{"compound": "MgNiSb", "space_group": "Pnma, orthorhombic", "method": "r2SCAN+rVV10", "formation energy [eV/atom]": -0.39}
{"compound": "RbLiBeCl₄", "space_group": "I222, orthorhombic", "method": "DFT-PBE", "calculated band gap [eV]": 5.60}
{"compound": "SrZnSb₂", "space_group": "Imm2, orthorhombic", "method": "DFT-r2SCAN", "volume [Å³/atom]": 28.2, "experiment": "SrZnSb2 (Pnma): volume = 28.08 Å³/atom (diffraction)"}
{"compound": "ZrSiSb", "space_group": "I4/mmm, tetragonal", "method": "DFT-r2SCAN", "density [g/cm³]": 6.54, "energy above competing phases [meV/atom]": 70, "cohesive energy [eV/atom]": 4.89, "states at Fermi level [per eV per atom]": 0.38}
{"compound": "potassium cyanide", "space_group": "R3m, rhombohedral", "method": "DFT-r2SCAN", "density [g/cm³]": 1.87, "energy above competing phases [meV/atom]": 150, "cohesive energy [eV/atom]": 4.77, "experiment": "KCN (cubic, Fm-3m): density = 1.52 g/cm³ (298 K)"}
{"compound": "C2F", "space_group": "P-3m1", "method": "r2SCAN+rVV10", "volume [Å³/atom]": 7.2}
{"compound": "CoIrS₃", "space_group": "Pna2₁, orthorhombic", "method": "r2SCAN+rVV10", "formation energy [eV/atom]": -0.51}
{"compound": "antimony sulfochloride", "space_group": "Pm, monoclinic", "method": "r2SCAN+D4", "net magnetic moment [μB/atom]": 0.00}
{"compound": "Y3SiTe6", "space_group": "P-1", "method": "r2SCAN+rVV10", "formation energy [eV/atom]": -1.28}
{"compound": "LiSn", "space_group": "R3̄, rhombohedral", "method": "the learned potential PET-MAD, at its own relaxed structure and not DFT's", "volume in a learned potential, at its own relaxed structure [Å³ per atom]": 24.39, "formation energy in a learned potential, at its own relaxed structures [eV per atom]": -0.318, "energy above rivals in a learned potential, at its own relaxed structures [meV per atom]": 22, "experiment": "LiSn (P2/m): volume = 20.53 Å³/atom (diffraction); LiSn (ζ): formation enthalpy = -70.2 kJ/mol"}
{"compound": "Mg₂Mn₃CrO₈", "space_group": "C2/m, monoclinic", "method": "DFT-r2SCAN", "largest atomic moment [μB]": 3.25, "magnetisation [T]": 0.08, "lead of parallel spins over the best other order [meV per magnetic atom]": -70}
{"compound": "Bi₂Hg₂Te₃", "space_group": "P3̄m1, trigonal", "method": "DFT-HSE06", "calculated band gap [eV]": 0.00}
{"compound": "LiCrSiO₄", "space_group": "Cmcm, orthorhombic", "method": "r2SCAN+U", "formation energy [eV/atom]": -2.69}
{"compound": "KV2F6", "space_group": "Ima2", "method": "r2SCAN+rVV10", "volume [Å³/atom]": 15.5}
{"compound": "Tl₄Ca₃Mn₂S₇", "space_group": "P3̄m1, trigonal", "method": "DFT-r2SCAN", "volume [Å³/atom]": 24.8}
{"compound": "InAlO3", "space_group": "C2/m", "method": "DFT-r2SCAN", "calculated band gap [eV]": 3.25}
{"compound": "GaBS3", "space_group": "P61", "method": "HSEsol", "calculated least direct gap [eV]": 3.05, "density [g/cm³]": 3.46}
{"compound": "NaAcS₂", "space_group": "I4₁/amd, tetragonal", "method": "DFT-HSE06", "calculated band gap [eV]": 3.67}
{"compound": "ZnFeOF₃", "space_group": "Cc, monoclinic", "method": "r2SCAN+U", "largest altermagnetic splitting [eV]": 0.32, "mean altermagnetic splitting [eV]": 0.064, "lead of the best altermagnetic order over the best other [meV per magnetic atom]": 5.1}
{"compound": "CsTl₄Sr₂I₉", "space_group": "Cm, monoclinic", "method": "r2SCAN+rVV10", "formation energy [eV/atom]": -1.30}
{"compound": "Cs₃FeO₄", "space_group": "Pnma, orthorhombic", "method": "r2SCAN+U", "density [g/cm³]": 4.76, "energy above competing phases [meV/atom]": 7}
{"compound": "CrSe", "space_group": "P4/nmm", "method": "DFT-r2SCAN", "calculated band gap [eV]": 0.00}
{"compound": "K₂CuF₅", "space_group": "Pnma, orthorhombic", "method": "DFT-r2SCAN", "formation energy [eV/atom]": -2.44}
{"compound": "Sr₂ZnAs₂", "space_group": "Pmmn, orthorhombic", "method": "DFT-PBE", "volume [Å³/atom]": 27.6}